Calculated properties

Ti3Cu4 (No. 139), +1% [001] uniaxial strain, lateral dimensions fixed / r2SCAN / mean density of states in a window of roughly ±0.2 eV centred on EF 0.404 states/eV per atom / spin polarisation of the electronic states near the Fermi level -4.92 % / largest on-site spin moment 0.402 μB / total energy per atom referenced to zero strain 0.963 meV per atom / axial stress under uniaxial loading (tensile positive) 2.128 GPa [experiment: unstrained Ti3Cu4 (I4/mmm): ordered moment = 0.17 μB (single crystal, for Ti, 5 K, single-crystal neutron diffraction)]
RbSnH (No. 11) / HSE06 / frequency of the lowest Γ-point optical mode (negative values denote imaginary frequencies) 58.99 cm^-1